Calculated properties

compound & symmetry & system & measured & functional & remark & result \\
\hline
NbN & P63mc & - & NbN (hexagonal epsilon-NbN, P63/mmc): shear modulus 200.5 GPa (ceramic, 300 K, ultrasonic interferometry), Poisson's ratio 0.272 (ceramic, 300 K, ultrasonic interferometry); NbN (ε, hexagonal, P63/mmc): Young's modulus 480 GPa & DFT-r2SCAN & - & density of states within about 0.2 eV of the Fermi energy 0.256 states/eV per atom; average electron speed at the Fermi level 3.177 10⁵ m/s; Hill-averaged shear modulus G$_H$ 52.67 GPa; E$_{VRH}$ 147.2 GPa; total-energy difference E − E_P63/mmc 412.5 meV per atom; Poisson's ratio from the Hill-averaged bulk and shear moduli 0.397 \\
monoclinic RhPt$_2$Pd$_2$Au$_3$ & #10 & - & - & TPSS & - & density of states within about 0.2 eV of the Fermi energy 1.087 states/eV per atom; spin polarization near E$_F$ -15.92 % \\
rhombohedral RuNi & #166 & - & - & DFT-PBEsol & - & density of states within about 0.2 eV of the Fermi energy 1.334 states/eV per atom; average electron speed at the Fermi level 3.613 10⁵ m/s \\
monoclinic Ag$_2$In & #8 & -1.2% biaxial strain in the (001) plane & - & LAK & - & density of states within about 0.2 eV of the Fermi energy 0.248 states/eV per atom \\
Hf2Zr3N5 & I4/mmm & on the lattice of Hf2Ti3N5 & - & DFT-PBE & doubtful & density of states within about 0.2 eV of the Fermi energy 0.279 states/eV per atom \\
tetragonal LaPd$_2$P$_2$ & #139 & +1.2% biaxial strain in the (001) plane & - & DFT-r2SCAN & - & density of states within about 0.2 eV of the Fermi energy 0.296 states/eV per atom; E(ε) − E(0) 2.598 meV per atom; mean in-plane normal stress in the tension-positive convention 2.063 GPa \\
tetragonal Sr$_2$HfSnSe$_6$ & #123 & at 2.5 GPa & - & DFT-PBEsol & - & density of states within about 0.2 eV of the Fermi energy 0.351 states/eV per atom \\
monoclinic Nb$_2$CoAlS$_2$ & #6 & - & - & DFT-PBEsol & - & density of states within about 0.2 eV of the Fermi energy 0.370 states/eV per atom \\
rhombohedral TaVSe$_2$ & #166 & - & - & DFT (LDA) & doubtful & density of states within about 0.2 eV of the Fermi energy 1.115 states/eV per atom; average electron speed at the Fermi level 3.300 10⁵ m/s \\
cubic BaTaO$_3$ & #221 & - & - & PW91 & - & density of states within about 0.2 eV of the Fermi energy 0.246 states/eV per atom \\
monoclinic HfTiMo$_2$ & #10 & at 6 GPa & - & DFT-PBE & - & density of states within about 0.2 eV of the Fermi energy 1.073 states/eV per atom \\
trigonal HfPt$_2$Se$_6$ & #164 & - & - & DFT-PBE & - & density of states within about 0.2 eV of the Fermi energy 0.117 states/eV per atom \\
cubic SrNbO$_3$ & - & +2% uniaxial strain along [001] & - & DFT-PBEsol & - & density of states within about 0.2 eV of the Fermi energy 0.239 states/eV per atom; E(ε) − E(0) 4.296 meV per atom; uniaxial normal stress (compression negative) 5.583 GPa \\
hexagonal V$_3$Pb & #194 & -0.5% biaxial strain in the (0001) plane & - & DFT-PBEsol & - & density of states within about 0.2 eV of the Fermi energy 1.357 states/eV per atom; E(ε) − E(0) 0.629 meV per atom; mean in-plane normal stress in the tension-positive convention -1.179 GPa \\
tetragonal MgCdCu$_2$O$_4$ & #99 & at 5 GPa & - & rev-vdW-DF2 & - & density of states within about 0.2 eV of the Fermi energy 0.289 states/eV per atom \\
CaCdZnSb2 & P3m1 & +2% biaxial strain in the (0001) plane, other dimensions held & - & DFT-PBEsol & - & density of states within about 0.2 eV of the Fermi energy 0.048 states/eV per atom; E(ε) − E(0) 6.547 meV per atom; mean in-plane normal stress in the tension-positive convention 2.151 GPa \\
trigonal WTiS$_2$Se$_2$ & #156 & at 6 GPa & - & DFT-PBE & - & density of states within about 0.2 eV of the Fermi energy 0.311 states/eV per atom \\
MgScInC & P-6m2 & - & - & DFT-PBEsol & - & density of states within about 0.2 eV of the Fermi energy 0.522 states/eV per atom \\
trigonal cadmium germanium nitride (CdGeN$_2$) & #156 & on the lattice of ZnGeN2 & - & DFT-PBE & - & density of states within about 0.2 eV of the Fermi energy 0.089 states/eV per atom \\
AlTiCN & P4/mmm & on the lattice of VTiCN & - & LAK & - & density of states within about 0.2 eV of the Fermi energy 0.043 states/eV per atom \\
rhombohedral Hf$_2$Zr$_2$N$_3$ & #160 & -2.25% biaxial strain in the (10-10) plane & - & AM05 & - & density of states within about 0.2 eV of the Fermi energy 0.501 states/eV per atom \\
Cu & Fm-3m & - & shear modulus 46 GPa (298 K, annealed), Young's modulus 123 GPa (approximate value), C11 170 GPa (fcc, single crystal, 298 K), C12 121.4 GPa (cubic, single crystal, 298 K) & PW91 & - & density of states within about 0.2 eV of the Fermi energy 0.291 states/eV per atom; average electron speed at the Fermi level 11.33 10⁵ m/s; Hill-averaged shear modulus G$_H$ 53.69 GPa; E$_{VRH}$ 143.9 GPa; elastic tensor component C$_{11}$ 184.7 GPa; elastic tensor component C$_{12}$ 132.9 GPa \\
hexagonal TiAg & #187 & at 7.5 GPa & - & MS2 & - & density of states within about 0.2 eV of the Fermi energy 1.196 states/eV per atom; average electron speed at the Fermi level 2.823 10⁵ m/s \\
Ru3NiSi4 & Pm & on the lattice of Pt3NiSi4 & - & DFT-PBEsol & - & density of states within about 0.2 eV of the Fermi energy 0.715 states/eV per atom \\
NbRuB & P-62m & - & - & PW91 & - & density of states within about 0.2 eV of the Fermi energy 0.650 states/eV per atom \\
orthorhombic TiTaGe$_2$Si$_2$ & #22 & - & - & PW91 & - & density of states within about 0.2 eV of the Fermi energy 0.307 states/eV per atom \\
cubic CoMo & #221 & - & - & DFT-PBE & - & density of states within about 0.2 eV of the Fermi energy 1.435 states/eV per atom; spin polarization near E$_F$ -19.19 %; highest spin moment of any atom 1.486 μ_B \\
orthorhombic WMoCSi & #25 & +0.5% biaxial strain in the (100) plane & - & DFT (LDA) & - & density of states within about 0.2 eV of the Fermi energy 0.471 states/eV per atom; average electron speed at the Fermi level 3.980 10⁵ m/s; E(ε) − E(0) 0.444 meV per atom; mean in-plane normal stress in the tension-positive convention 1.521 GPa \\
tetragonal TaVC$_2$ & #123 & - & - & optB86b-vdW & - & density of states within about 0.2 eV of the Fermi energy 0.510 states/eV per atom; average electron speed at the Fermi level 5.136 10⁵ m/s; Hill-averaged shear modulus G$_H$ 215.2 GPa; E$_{VRH}$ 526.3 GPa; elastic tensor component C$_{11}$ 600.5 GPa; elastic tensor component C$_{12}$ 221.1 GPa \\
orthorhombic SrTaNb$_2$O$_6$ & #38 & -2% biaxial strain in the (100) plane & - & DFT (LDA) & - & density of states within about 0.2 eV of the Fermi energy 0.424 states/eV per atom; mean in-plane normal stress in the tension-positive convention -7.378 GPa \\
tetragonal V$_2$RuFe & #123 & - & - & DFT-PBE & - & density of states within about 0.2 eV of the Fermi energy 1.200 states/eV per atom; average electron speed at the Fermi level 2.238 10⁵ m/s; spin polarization near E$_F$ 41.76 %; highest spin moment of any atom 1.470 μ_B \\
orthorhombic Hg$_2$CuP & #63 & - & - & PBEsol+D3(BJ) & doubtful & density of states within about 0.2 eV of the Fermi energy 0.343 states/eV per atom \\